WMoS4, Cl substituting for S (next to 1 Mo and 2 W) in a sheet, 1 in 24 by GGA-PBEsol => lattice constant a 3.150 Å, lattice constant b 5.454 Å, height between the outermost atoms 3.209 Å, mean distance from the doped site to its 3 nearest neighbours 2.475 Å, change in area per atom 0.333 %
monoclinic NaH4AsO5 (space group P2_1/m) by GGA-PBEsol => lattice constant a 5.448 Å, lattice constant b 7.083 Å, lattice constant c 5.885 Å, density 2.667 g/cm³, mean distance to the nearest neighbour 1.308 Å, β of the conventional cell 93.60 ° [lab value: NaH4AsO5 (phase not stated): density = 2.53 g/cm³ (298 K)]
orthorhombic Ta-Mo compound TaMo2 (space group Fmmm) by GGA-PBE => lattice constant a 3.204 Å, lattice constant b 4.595 Å, lattice constant c 13.46 Å, density 12.50 g/cm³, mean distance to the nearest neighbour 2.727 Å, shortest distance between two atoms 2.697 Å
triclinic mercury zinc telluride Hg2ZnTe3 (space group P1), substitutional Bi on the Te site (site 5 of 6), on 1 of 12 sublattice sites by r²SCAN => lattice constant a 4.467 Å, lattice constant b 7.946 Å, lattice constant c 12.03 Å, mean distance from the doped site to its 4 nearest neighbours 2.782 Å, change in volume per atom 0.257 %
trigonal Te by LDA => lattice constant a 4.285 Å, lattice constant c 5.935 Å, density 6.736 g/cm³, mean distance to the nearest neighbour 2.910 Å, shortest distance between two atoms 2.910 Å [lab value: a = 4.46, c = 5.93 Å (A8), density = 6.24 g/cm³ (hexagonal (trigonal symmetry), 298 K)]
tetragonal Rh-Al compound RhAl3 (space group P4/mmm), substitutional Au on the Rh site, on 1 of 8 sublattice sites by GGA-PBE => lattice constant a 2.846 Å, lattice constant c 7.641 Å, mean distance from the doped site to its 12 nearest neighbours 2.739 Å, change in volume per atom 0.719 %
trigonal hafnium tin sulfide HfSnS4 (space group P-3m1), substitutional P on the S site (next to 3 Hf), on 1 of 16 sublattice sites by PBE+D3(BJ) => lattice constant a 3.636 Å, lattice constant c 11.36 Å, mean distance from the doped site to its 3 nearest neighbours 2.577 Å, change in volume per atom -1.717 %
triclinic In4NPAs2 (space group P1), substitutional Ge on the N site, on 1 of 4 sublattice sites by GGA-PBE => lattice constant a 4.160 Å, lattice constant b 7.233 Å, lattice constant c 7.273 Å, mean distance from the doped site to its 4 nearest neighbours 2.656 Å, change in volume per atom 3.494 %
rhombohedral ordered AlAs0.5Sb0.5 (space group R3m), substitutional Si on the Sb site, 6.25% Si-doped by GGA-PBEsol => lattice constant a 4.167 Å, lattice constant c 20.60 Å, mean distance from the doped site to its 4 nearest neighbours 2.423 Å, change in volume per atom -0.897 %
Cd2ZnTe3 (space group I-4m2) by GGA-PBEsol => lattice constant a 4.479 Å, lattice constant c 19.19 Å
rock-salt SnP, substitutional Si on the P site, on 1 of 16 sublattice sites by GGA-PBEsol => lattice constant a 5.512 Å, mean distance from the doped site to its 6 nearest neighbours 2.754 Å, change in volume per atom -0.005 %
Ta2NbC2 (space group R-3m) by GGA-PBE => lattice constant a 3.154 Å, lattice constant c 22.46 Å
trigonal TiSi3C4 (space group P3m1), substitutional N on the C site (site 4 of 4), on 1 of 16 sublattice sites by LDA => lattice constant a 3.102 Å, lattice constant c 10.32 Å, mean distance from the doped site to its 4 nearest neighbours 1.942 Å, change in volume per atom -0.514 %
Zn2SiO4-II, substitutional Au on the Zn site, on 1 of 8 sublattice sites by GGA-PBE => lattice constant a 7.232 Å, lattice constant c 6.472 Å, mean distance from the doped site to its 4 nearest neighbours 2.253 Å, change in volume per atom 2.269 %
monoclinic NaH3SO5 (space group Cc), substitutional N on the O site (site 5 of 5), 10% N-doped by GGA-PBEsol => lattice constant a 7.800 Å, lattice constant b 8.000 Å, lattice constant c 7.776 Å, mean distance from the doped site to its 2 nearest neighbours 1.046 Å, change in volume per atom 1.089 %
trigonal cadmium mercury sulfide CdHg2S3 (space group P3m1) by GGA-PBEsol => lattice constant a 4.153 Å, lattice constant c 10.16 Å
KIn2Ga2 (space group I4/mmm), Al substituting for Ga, 25% Al by GGA-PBEsol => lattice constant a 4.638 Å, lattice constant c 11.63 Å, mean distance from the doped site to its 5 nearest neighbours 2.785 Å, change in volume per atom 1.273 %
orthorhombic ordered PbGe0.5Si0.5 (space group Pmm2) by LDA => lattice constant a 3.873 Å, lattice constant b 4.474 Å, lattice constant c 6.760 Å, density 7.302 g/cm³, mean distance to the nearest neighbour 2.542 Å, mean distance from Pb to its 4 nearest neighbours 2.869 Å
VPtSi (space group F-43m) by GGA-PBEsol => lattice constant a 5.759 Å, density 9.532 g/cm³, mean distance to the nearest neighbour 2.494 Å, shortest distance between two atoms 2.494 Å
β-Si3N4, substitutional Se on the N site (site 1 of 2), on 1 of 16 sublattice sites by GGA-PBE => lattice constant a 7.843 Å, lattice constant c 2.964 Å, mean distance from the doped site to its 3 nearest neighbours 2.316 Å, change in volume per atom 5.206 %
orthorhombic chromium boride CrB (space group Cmcm) by GGA-PBEsol => lattice constant a 2.898 Å, lattice constant b 7.778 Å, lattice constant c 2.896 Å, density 6.391 g/cm³, mean distance to the nearest neighbour 1.955 Å, shortest distance between two atoms 1.767 Å [lab value: a = 2.967, b = 7.853, c = 2.927 Å (polycrystal, X-ray diffraction, on the paper's own axes), density = 6.17 g/cm³ (orthorhombic)]
tetragonal Fe-Co-Pt compound FeCo6Pt7 (space group P4/mmm), substitutional Pb on the Pt site (site 3 of 4), 7.14% Pb-doped by GGA-PBE => lattice constant a 2.714 Å, lattice constant c 26.36 Å, mean distance from the doped site to its 12 nearest neighbours 2.783 Å, change in volume per atom 1.850 %
tetragonal Ru-Ni-Cu compound RuNiCu3 (space group I4mm) by GGA-PBEsol => lattice constant a 2.519 Å, lattice constant c 18.31 Å, density 10.01 g/cm³, mean distance to the nearest neighbour 2.493 Å, shortest distance between two atoms 2.467 Å
InGaPAs (space group R3m), under -0.75% of biaxial strain in the (0001) plane (on the ordered crystal's own axes) by GGA-PBE => lattice constant a 4.110 Å, lattice constant c 20.37 Å
hexagonal indium aluminum carbide InAl3C3 (space group P-6m2), substitutional N on the C site (4-fold site), 16.7% N-doped by GGA-PBEsol => lattice constant a 3.365 Å, lattice constant c 9.474 Å, mean distance from the doped site to its 4 nearest neighbours 2.052 Å, change in volume per atom -1.853 %
MgCdSe2 (space group R3m) by r²SCAN => lattice constant a 4.275 Å, lattice constant c 20.89 Å
NaLiNb2O6 (space group R3), Ru substituting for Nb (site 2 of 2), 1 in 8 by GGA-PBE => lattice constant a 5.379 Å, lattice constant c 13.90 Å, mean distance from the doped site to its 3 nearest neighbours 1.901 Å, change in volume per atom -1.222 %
cubic Au-Cd compound Au5Cd8 (space group I-43m), substitutional Ga on the Au site (13-fold site), on 1 of 10 sublattice sites by r²SCAN => lattice constant a 10.04 Å, mean distance from the doped site to its 13 nearest neighbours 3.104 Å, change in volume per atom 0.945 %
rhombohedral ordered Mg0.5Zn0.5SnO3 (space group R3), substitutional Cu on the Zn site, on 1 of 4 sublattice sites by GGA-PBEsol => lattice constant a 5.287 Å, lattice constant c 14.09 Å, mean distance from the doped site to its 3 nearest neighbours 2.056 Å, change in volume per atom -0.147 %
monoclinic MoSSe (space group Cm) by r2SCAN+D3(BJ) => lattice constant a 12.79 Å, lattice constant b 3.238 Å, lattice constant c 5.594 Å, density 5.980 g/cm³, mean distance to the nearest neighbour 2.439 Å, β of the conventional cell 97.08 °
HfZr2TiO8 (space group I-4), La substituting for Zr (4-fold site), 1 in 8 by GGA-PBEsol => lattice constant a 5.056 Å, lattice constant c 10.42 Å, mean distance from the doped site to its 4 nearest neighbours 2.343 Å, change in volume per atom 2.438 %
wurtzite BeTe (space group P63mc) by GGA-PBEsol => lattice constant a 3.952 Å, lattice constant c 6.527 Å